Simulation summary

At the DFT-PBEsol level, Ni2Cu3 (C2/m, No. 12) ((001) biaxial strain, ε = -3%) shows a volume of 10.6 Å³/atom. According to PET-OMat-S (machine-learned potential), ScMoGa2 (Pmm2) has a volume of 17.4 Å³/atom. At the PET-OMAD-S (machine-learned potential) level, HfVNb2N4 (P2/m, No. 10) ((100) biaxial strain, ε = +1.6%) shows a volume of 10.4 Å³/atom. According to DFT (LDA), VSnSe4 (P3m1, No. 156) has a density of states within about 0.2 eV of the Fermi level of 0.452 states/eV per atom, a spin polarisation near the Fermi level of 70.68 % and a largest spin moment on one atom of 1.183 μB. According to DFT-r2SCAN, WMoSeTe3 (P3m1) (-3% biaxial strain in the (0001) plane) has a theoretical band gap of 0.69 eV. At the LAK level, Ti2WC2Si (P63mc, No. 186) shows a density of states within about 0.4 eV of the Fermi level of 0.308 states/eV per atom. According to DFT-PBE, lutetium orthovanadate (LuVO4) (P21, No. 4) (using the LuNbO4 cell parameters) has a theoretical band gap of 1.89 eV. Measurements on unstrained LuVO4 (I41/amd) find a band gap of 3.79 eV (normal-incidence reflectance maximum). According to r2SCAN+rVV10, Mo3ReS5Se3 (P3m1, No. 156) has a magnetic moment of 0.07 μB/atom. According to DFT (LDA), Sr2MoNbO6 (P4/mmm, No. 123) has a density of states within about 0.2 eV of the Fermi level of 0.226 states/eV per atom. At the PET-MAD-S 1.6 (machine-learned potential) level, W2MoO9 (Cmmm, No. 65) shows a bulk modulus of 167 GPa. At the BLYP level, Mg14AlSb (P-6m2, No. 187) ((10-10) biaxial strain, ε = -2.4%) shows a mean in-plane stress, positive in tension of -1.563 GPa. According to HSE06@PBE, LiPS3 (C2/m, No. 12) (+2% strain along [010], no Poisson relaxation) has a theoretical smallest direct gap of 3.210 eV. According to RPBE, ordered Hf0.25Zr0.5Ti0.25O2 (I-4, No. 82) has a theoretical band gap of 3.36 eV. At the HSE06@PBE level, ordered In0.5Ga0.25Al0.25N (I-4, No. 82) shows a theoretical band gap of 1.88 eV. According to DFT-r2SCAN, germanium (Ge) has a volume of 22.9 Å³/atom. Experimentally, it has a volume of 22.64 Å³/atom (298 K, diffraction). According to MACE-MPA-0 (machine-learned potential), Ga2PSb (P-4m2) has a bulk modulus of 60 GPa. At the WC level, CaMgGe (F-43m, No. 216) shows a theoretical smallest direct gap of 1.137 eV. According to GFN1-xTB (tight binding), boron nitride (BN) (Fmm2, No. 42) ((010) biaxial strain, ε = +0.75%) (remark: without LO-TO splitting) has a highest zone-center phonon of 1211 cm-1. Experimentally, unstrained BN (hexagonal, AA' stacking, P63/mmc) has a highest zone-centre phonon of 1367 cm⁻¹ (infrared spectroscopy). At the DFT-PBE level, Pb3Si5C4 (P3m1) shows a formation energy of 0.76 eV/atom. At the DFT-PBEsol level, defect chalcopyrite zinc gallium selenide shows a density of 5.252 g/cm³, a mean distance to the nearest neighbour of 2.427 Å, a lattice constant a of 5.505 Å, a lattice constant c of 10.87 Å and a mean distance from the Se site to its 3 nearest neighbours of 2.433 Å. In experiments on it, the density is 5.21 g/cm³ (defect chalcopyrite, structure assignment uncertain) and a = 5.496, c = 10.99 Å (defect chalcopyrite, 298 K, structure assignment uncertain). According to DFT-PBEsol, a two-dimensional crystal of aluminum iodide (AlI3) has a lowest optical phonon at the zone centre (negative if imaginary) of 50.29 cm⁻¹. At the DFT-r2SCAN level, IrCu5Al6 (Pmmm) shows a volume of 13.0 Å³/atom. At the DFT-r2SCAN level, Mg2WB6 (P6/mmm, No. 191) shows a density of states within about 0.2 eV of the Fermi level of 0.228 states/eV per atom. At the PET-OMat-S (machine-learned potential) level, wurtzite magnesium telluride ((0001) biaxial strain, ε = +2%) shows an energy relative to the unstrained cell of 5.170 meV/atom and a mean in-plane stress, positive in tension of 1.174 GPa.